First-principles data

Calculations on LiHfTiO4 (Imma, No. 74) (without spin polarization) with r2SCAN meta-GGA yield a ΔHf of -3.2 eV atom⁻¹.
With r2SCAN+U, we obtain for Rb3Co2O5 (Cm, No. 8) (remark: the magnetic order is undecided) a max. atomic moment of 2.87 Bohr magnetons, a saturation magnetisation μ_0M_s of 0.05 T and an energy of the lowest non-ferromagnetic order relative to the ferromagnetic state of -265 meV per magnetic atom.
Experimentally, CsCu2I3 (Cmcm) has a volume of 34.94 Å³/atom (diffraction). With r2SCANh, we obtain for CsCu2I3 (Cmcm) an average volume per atom of 36 Å³/atom.
With r2SCAN meta-GGA, we obtain for LiNd2OsO6 (P21/c) a calculated density of 7.95 g cm⁻³ and an energy relative to competing phases of -41 meV/atom.
With an optimally tuned hybrid (PBE-based), we obtain for LiSrSb (Pnma, No. 62) an optimally tuned αSR of 32.1 % and a spread of the WF selected for tuning of 4.18 Å².
Experiment gives BaCu2Se2 (Pnma) a band gap of 1.8 eV (powder, 295 K, diffuse reflectance). Calculations on α-BaCu2Se2 (without spin polarization) with r2SCAN meta-GGA yield a calculated bandgap energy of 1.0 eV.
Calculations on NiAs-type ZrTe (P63/mmc, No. 194) with DFT (PBE) yield a total magnetic moment per atom of 0.0 μ_B/atom.
As measured, AgVO3 (C2/c) has a volume of 14.08 Å³/atom (diffraction). With DFT (PBE), we obtain for AgVO3 (Pbcm) an average volume per atom of 21 Å³/atom.